[DFT-PBEsol] orthorhombic V5W3Pd4 [Imm2]: isotropic shear modulus μ (Hill approximation) = 69.98 GPa, Hill Young's modulus EH = 190.7 GPa, energy relative to the I4mm ordering with 50% unlike pairs = -75.53 meV per atom, ν_VRH = 0.362, polycrystalline longitudinal sound velocity = 5.208 km/s, transverse acoustic velocity vT in polycrystalline form = 2.419 km/s
[r2SCAN+D3(BJ)] monoclinic PtTa2S4Se2 [C2/m]: V/N = 20.2 Å³/atom
[AM05] Pd3AgSn2Sb6 [R-3]: electronic DOS in a window of about ±0.4 eV centered on the Fermi energy = 0.508 states/eV per atom
[DFT-PBEsol] orthorhombic BaZn2 [Imma]: formation energy = -0.18 eV/atom
[DFT-PBEsol] tetragonal AuHg2GaTe4 [I-4]: V/N = 32.0 Å³/atom
[DFT-r2SCAN] tetragonal Rb2NiF5 [P4/mmm], AFM stacking of FM (110) layers: largest local spin magnetic moment μ_spin = 0.934 μB, ΔE relative to the ferromagnetic (FM) start = -0.12 meV per Ni atom
[DFT (LDA)] tetragonal TiMn2Fe5 [I4/mmm], under 5 GPa: calculated electronic band gap = 0.00 eV
[DFT-PBEsol] monoclinic Li6Sr4TaNbN8 [C2]: onset of the high-absorption region (α ≥ 10/μm) = 3.151 eV, reflectance at 589 nm = 20.85 %, n(589 nm) = 2.680, imaginary part of the refractive index at 589 nm = 0.000, n(193 nm) = 1.852, imaginary part of the refractive index at 193 nm = 1.728
[SevenNet-0 (machine-learned potential)] orthorhombic Ti2SiGeO8 [Pmma] (remark: without LO-TO splitting): highest optical phonon frequency at Γ = 830 1/cm
[WC] NiO, freestanding sheet, lattice parameters set to SnO values (remark: doubtful): electron work function = 4.93 eV
[MACE-MPA-0 (machine-learned potential)] tetragonal BaAuZn2Ga [I4mm]: V/N = 23.1 Å³/atom
[rVV10] triclinic C52H46O4 [P-1], under 4 GPa (remark: without LO-TO splitting): highest optical phonon frequency at Γ = 3223 1/cm
[v2-sregTM] trigonal NbPt3S8 [P-3m1], +1.2% (0001) biaxial strain: calculated electronic band gap = 0.00 eV
[PBEsol+SOC] tetragonal VNi2Ge [I4/mmm]: electronic DOS in a window of about ±0.2 eV centered on the Fermi energy = 1.114 states/eV per atom, largest local spin magnetic moment μ_spin = 0.548 μB, maximum absolute m_orb over all atomic sites = 0.003 μB
[mBEEF] AuCu3-type NpPd3: calculated electronic band gap = 0.00 eV
[r2SCAN+D3(BJ)] triclinic C30H36Br2N2O4 [P-1], under 1 GPa: unit cell dimension b = 8.229 Å, volumetric mass density = 1.696 g/cc, average nearest-neighbor distance ⟨dNN⟩ = 1.167 Å, distance from bromine to the closest atom in its first coordination shell = 1.885 Å, longest Br–neighbour distance in the first coordination sphere = 1.885 Å [experimental value: C30H36Br2N2O4 (P-1): a = 4.681, b = 8.334, c = 18.206 Å (153 K, X-ray diffraction, on the paper's own axes)]
[optPBE-vdW] orthorhombic Y2Fe2In [Cmmm], -1.6% (010) biaxial strain: V/N = 20.7 Å³/atom
[DFT-r2SCAN] monoclinic Ti6Si2BC [C2/m], +1% (001) biaxial strain: lattice parameter along the a axis = 10.44 Å, unit cell dimension b = 3.254 Å, c lattice constant = 8.296 Å, volumetric mass density = 4.314 g/cc, average nearest-neighbor distance ⟨dNN⟩ = 2.245 Å, distance from silicon to the closest atom in its first coordination shell = 2.628 Å
[DFT-PBEsol] monoclinic TiTaO4 [P2_1/c]: net spin moment = 0.16 Bohr magnetons per atom
[DFT-r2SCAN] hexagonal KLuS2 [P6_3/mmc]: V/N = 24.8 Å³/atom [experimental value: KLuS2 (R-3m): volume = 24.61 Å³/atom (301 K, diffraction)]
[DFT-PBEsol] delta-AuSn [P63/mmc], -2% biaxial strain in the (0001) plane (remark: doubtful): strain energy Es = 9.960 meV per atom
[DD-PBE0] tetragonal Na2InAlS4 [I-4]: calculated electronic band gap = 4.32 eV
[DFT-r2SCAN] orthorhombic Nb2Pd4InGa [Pmmm]: formation energy = -0.41 eV/atom
[MACE-MPA-0 (machine-learned potential)] orthorhombic MgMn2SSe2 [Imm2] (remark: not the ground state): isotropic shear modulus μ (Hill approximation) = 13.26 GPa, Hill Young's modulus EH = 36.25 GPa, ν_VRH = 0.367, polycrystalline longitudinal sound velocity = 4.221 km/s, transverse acoustic velocity vT in polycrystalline form = 1.935 km/s, Debye temperature from elastic constants = 221.0 K
[DFT-r2SCAN] VPt3Se6Te2 [P3m1]: net spin moment = 0.13 Bohr magnetons per atom
[SCAN] Sn2SSe, freestanding sheet: ionisation energy = 4.39 eV
[DFT-r2SCAN] Hf2NiCu3AlGa [P3m1]: V/N = 14.7 Å³/atom
[DFT-PBEsol] MoCr2Ge [Ama2], at 6 GPa: V/N = 12.5 Å³/atom
[PET-OMAD-S (machine-learned potential)] In2AlNAs2 [P-3m1] (remark: without LO-TO splitting): highest optical phonon frequency at Γ = 238 1/cm
[DFT-HSE06] tetragonal Ru3CoNiAl5 [P4mm]: calculated electronic band gap = 0.00 eV
[AK13] monoclinic ZnHg2S2Se [C2] (remark: doubtful): CBM effective mass = 0.48 mₑ
[PBEsol+DMFT] orthorhombic TaVPt4Ni2 [C222]: largest long-lived d-shell local moment in the paramagnetic state = 0.548 μB, max. instantaneous d moment = 1.968 μB, quasiparticle mass enhancement = 1.419